Calculated properties

r²SCAN+D3(BJ) run on C8H5ClN4 in P-1, at 1.5 GPa finished: a-axis lattice constant = 3.532 Å, b = 9.601 Å, length of lattice vector c = 11.00 Å, volumetric mass density = 1.797 g/cm³, avg. NN distance rNN = 1.216 Å, shortest N nearest-neighbour distance = 1.320 Å [expt.: C8H5ClN4 (P-1): a = 3.755, b = 10.098, c = 11.314 Å (187 K, X-ray diffraction, on the paper's own axes)]
rev-vdW-DF2 run on Hf3SnSe7Te in No. 156 finished: a-axis lattice constant = 3.783 Å, length of lattice vector c = 25.20 Å, volumetric mass density = 7.098 g/cm³, avg. NN distance rNN = 2.711 Å
HSE06+D3 run on GeCl2Br2 in No. 15, at 3 gigapascals finished: a-axis lattice constant = 11.33 Å, b = 5.172 Å, length of lattice vector c = 10.20 Å, volumetric mass density = 3.757 g/cm³, avg. NN distance rNN = 2.169 Å, shortest Cl nearest-neighbour distance = 2.113 Å
DFT (r2SCAN) run on monoclinic Y2O3 in C2/m, +4.5% biaxial strain in the (010) plane finished: a-axis lattice constant = 14.58 Å, b = 3.387 Å, length of lattice vector c = 9.002 Å, volumetric mass density = 5.142 g/cm³, avg. NN distance rNN = 2.266 Å, shortest Y nearest-neighbour distance = 2.229 Å [expt.: Y2O3 (C2/m): a = 13.892, b = 3.494, c = 8.614 Å (synchrotron powder XRD, on the paper's own axes); unstrained Y2O3 (monoclinic, C2/m): density 5.41 g/cm³ (theoretical (X-ray) density)]
DFT-PBEsol run on PbSnSeTe in P4mm, +3% uniaxial strain along [001] finished: a-axis lattice constant = 4.378 Å, length of lattice vector c = 12.84 Å, volumetric mass density = 7.186 g/cm³, avg. NN distance rNN = 2.957 Å, shortest Se nearest-neighbour distance = 2.798 Å, longest center-to-vertex distance in the Se coordination polyhedron = 3.432 Å
DFT (r2SCAN) run on Ta6V2Pd in Immm, +0.5% uniaxial strain along [010] finished: a-axis lattice constant = 3.289 Å, b = 9.518 Å, length of lattice vector c = 9.588 Å, volumetric mass density = 14.32 g/cm³, avg. NN distance rNN = 2.750 Å, shortest Ta nearest-neighbour distance = 2.741 Å
DFT (r2SCAN) run on PtPdGeSi in No. 6, +1% [001] uniaxial strain finished: a-axis lattice constant = 5.708 Å, b = 3.557 Å, length of lattice vector c = 6.175 Å, volumetric mass density = 10.65 g/cm³, avg. NN distance rNN = 2.462 Å, shortest Pt nearest-neighbour distance = 2.400 Å
DFT (r2SCAN) run on Au3Cu7 in C2/m finished: a-axis lattice constant = 13.59 Å, b = 3.776 Å, length of lattice vector c = 5.323 Å, volumetric mass density = 12.88 g/cm³, avg. NN distance rNN = 2.606 Å, lattice angle β of the conventional cell = 102.1 degrees
HSE06+D3 run on C10H4F2O2S in Pnma, at 6 GPa finished: a-axis lattice constant = 19.21 Å, b = 10.89 Å, length of lattice vector c = 3.310 Å, volumetric mass density = 2.171 g/cm³, avg. NN distance rNN = 1.253 Å, shortest F nearest-neighbour distance = 1.346 Å [expt.: C10H4F2O2S (Pnma): a = 19.837, b = 11.59, c = 3.708 Å (120 K, diffraction, on the paper's own axes)]
DFT-PBEsol run on manganese distannide (MnSn2) in No. 140 finished: a-axis lattice constant = 6.505 Å, length of lattice vector c = 5.319 Å, volumetric mass density = 8.627 g/cm³, avg. NN distance rNN = 2.734 Å, shortest Sn nearest-neighbour distance = 2.771 Å, longest center-to-vertex distance in the Sn coordination polyhedron = 3.438 Å [expt.: a = 6.66 Å (tI12)]
DFT (r2SCAN) run on wurtz-stannite Cu2HgSiS4 finished: a-axis lattice constant = 7.613 Å, b = 6.448 Å, length of lattice vector c = 6.267 Å, volumetric mass density = 5.225 g/cm³, avg. NN distance rNN = 2.232 Å [expt.: a = 7.592, b = 6.484, c = 6.269 Å (cell quoted from ICSD entry 627928, on the paper's own axes), density 5.2271 g/cm³ (orthorhombic, X-ray density)]
DFT-PBEsol run on UCoGa in P-62m, +1.6% biaxial strain in the (0001) plane finished: a-axis lattice constant = 6.535 Å, length of lattice vector c = 3.892 Å, volumetric mass density = 12.69 g/cm³, avg. NN distance rNN = 2.591 Å, shortest U nearest-neighbour distance = 2.755 Å, longest center-to-vertex distance in the U coordination polyhedron = 3.379 Å [expt.: unstrained UCoGa (Fe2P type, P-62m): a = 6.692 Å (298 K); unstrained UCoGa (P-62m): density 11.96 g/cm³ (300 K)]
DFT (r2SCAN) run on Sc3As2Se in P-3m1, +1.5% uniaxial strain along [11-20] finished: a-axis lattice constant = 3.881 Å, length of lattice vector c = 9.466 Å, volumetric mass density = 4.848 g/cm³, avg. NN distance rNN = 2.706 Å, shortest Sc nearest-neighbour distance = 2.674 Å, longest center-to-vertex distance in the Sc coordination polyhedron = 2.827 Å
DFT-PBEsol run on TlAsP2S6 in P21 finished: a-axis lattice constant = 6.422 Å, b = 7.787 Å, length of lattice vector c = 9.374 Å, volumetric mass density = 3.781 g/cm³, avg. NN distance rNN = 2.171 Å, lattice angle β of the conventional cell = 91.27 degrees
DFT-PBEsol run on anti-ThCr2Si2-type Dy2BiO2, at 5 gigapascals finished: a-axis lattice constant = 3.779 Å, length of lattice vector c = 12.88 Å, volumetric mass density = 10.21 g/cm³, avg. NN distance rNN = 2.433 Å, shortest Dy nearest-neighbour distance = 2.190 Å, longest center-to-vertex distance in the Dy coordination polyhedron = 2.190 Å [expt.: Dy2BiO2 (ThCr2Si2 type, I4/mmm) at ambient pressure: a = 3.881, c = 13.303 Å (excess O incorporated, nominal Dy2O2Bi1.2 + 0.5 CaO, powder XRD Rietveld)]
DFT-PBEsol run on CuAg3Si2Se6 in No. 1 finished: a-axis lattice constant = 6.916 Å, b = 6.950 Å, length of lattice vector c = 7.080 Å, volumetric mass density = 5.508 g/cm³, avg. NN distance rNN = 2.368 Å, shortest Si nearest-neighbour distance = 2.236 Å
DFT-PBEsol run on Bi2Sc2O in No. 123, at 8 gigapascals finished: a-axis lattice constant = 4.988 Å, length of lattice vector c = 3.962 Å, volumetric mass density = 8.825 g/cm³, avg. NN distance rNN = 2.427 Å, Bi-site bond length averaged over the 2 nearest neighbours = 2.494 Å
DFT-PBEsol run on Zr2PdMn3Al2 in No. 156 finished: a-axis lattice constant = 4.255 Å, length of lattice vector c = 8.160 Å, volumetric mass density = 6.587 g/cm³, avg. NN distance rNN = 2.556 Å, shortest Pd nearest-neighbour distance = 2.558 Å, longest center-to-vertex distance in the Pd coordination polyhedron = 2.850 Å
DFT-PBEsol run on SrFe2Se4 in No. 87, under biaxial strain of +2.4% in the (001) plane finished: a-axis lattice constant = 7.744 Å, length of lattice vector c = 5.140 Å, volumetric mass density = 5.552 g/cm³, avg. NN distance rNN = 2.393 Å, shortest Se nearest-neighbour distance = 2.242 Å, longest center-to-vertex distance in the Se coordination polyhedron = 2.242 Å
DFT (r2SCAN) run on Y4Hf2As5P in Cm, +2.4% uniaxial strain along [010] finished: a-axis lattice constant = 20.60 Å, b = 4.070 Å, length of lattice vector c = 6.851 Å, volumetric mass density = 6.836 g/cm³, avg. NN distance rNN = 2.778 Å, shortest Y nearest-neighbour distance = 2.836 Å
DFT (r2SCAN) run on Ga6AlP6Sb in R3m finished: a-axis lattice constant = 3.923 Å, length of lattice vector c = 67.44 Å, volumetric mass density = 4.173 g/cm³, avg. NN distance rNN = 2.376 Å
DFT (r2SCAN) run on TaNiGa in Cmcm, -2% biaxial strain in the (010) plane finished: a-axis lattice constant = 3.888 Å, b = 11.22 Å, length of lattice vector c = 3.841 Å, volumetric mass density = 12.26 g/cm³, avg. NN distance rNN = 2.510 Å, shortest Ta nearest-neighbour distance = 2.575 Å
r²SCAN+D3(BJ) run on Nb2W2S7Te in No. 156 finished: a-axis lattice constant = 3.277 Å, length of lattice vector c = 25.07 Å, volumetric mass density = 6.449 g/cm³, avg. NN distance rNN = 2.464 Å
DFT (r2SCAN) run on Sc6SnGeS4 in C2/m finished: a-axis lattice constant = 20.10 Å, b = 3.730 Å, length of lattice vector c = 6.578 Å, volumetric mass density = 4.192 g/cm³, avg. NN distance rNN = 2.643 Å, lattice angle β of the conventional cell = 108.8 degrees
DFT (r2SCAN) run on HfZrSn2S8 in C2/m, +2.4% biaxial strain in the (001) plane finished: a-axis lattice constant = 13.11 Å, b = 7.520 Å, length of lattice vector c = 7.349 Å, volumetric mass density = 4.298 g/cm³, avg. NN distance rNN = 2.566 Å, shortest Sn nearest-neighbour distance = 2.573 Å
DFT (r2SCAN) run on BaCaSnBiO6 in F-43m finished: a-axis lattice constant = 8.432 Å, volumetric mass density = 6.660 g/cm³, avg. NN distance rNN = 2.245 Å, shortest Ba nearest-neighbour distance = 2.982 Å, longest center-to-vertex distance in the Ba coordination polyhedron = 2.982 Å
DFT-PBEsol run on NiCuSn in No. 74, at 4.5 gigapascals finished: a-axis lattice constant = 4.763 Å, b = 4.961 Å, length of lattice vector c = 7.022 Å, volumetric mass density = 9.645 g/cm³, avg. NN distance rNN = 2.554 Å
r²SCAN+D3(BJ) run on C12H12S4 in P21/c, at 2 GPa finished: a-axis lattice constant = 6.039 Å, b = 13.34 Å, length of lattice vector c = 12.63 Å, volumetric mass density = 1.861 g/cm³, avg. NN distance rNN = 1.237 Å, shortest C nearest-neighbour distance = 1.087 Å
DFT (r2SCAN) run on Hf2B3 in No. 63 finished: a-axis lattice constant = 3.473 Å, b = 20.09 Å, length of lattice vector c = 3.166 Å, volumetric mass density = 11.71 g/cm³, avg. NN distance rNN = 2.098 Å
DFT (r2SCAN) run on MgVF6 in R-3 finished: a-axis lattice constant = 5.064 Å, length of lattice vector c = 13.30 Å, volumetric mass density = 3.190 g/cm³, avg. NN distance rNN = 1.863 Å
DFT (r2SCAN) run on TiRuSi in No. 62, under biaxial strain of -4.5% in the (001) plane finished: a-axis lattice constant = 5.846 Å, b = 3.799 Å, length of lattice vector c = 7.497 Å, volumetric mass density = 7.063 g/cm³, avg. NN distance rNN = 2.457 Å, shortest Ru nearest-neighbour distance = 2.377 Å
DFT-PBEsol run on gamma′-trinickel aluminide in No. 221, +0.8% [111] uniaxial strain finished: a-axis lattice constant = 3.525 Å, volumetric mass density = 7.701 g/cm³, avg. NN distance rNN = 2.484 Å, shortest Ni nearest-neighbour distance = 2.484 Å, longest center-to-vertex distance in the Ni coordination polyhedron = 2.500 Å, mean transverse normal strain = -0.164 % [expt.: unstrained Ni3Al (L12, Pm-3m): a = 3.56 Å (no ternary addition); unstrained Ni3Al (Pm-3m): density 7.5 g/cm³]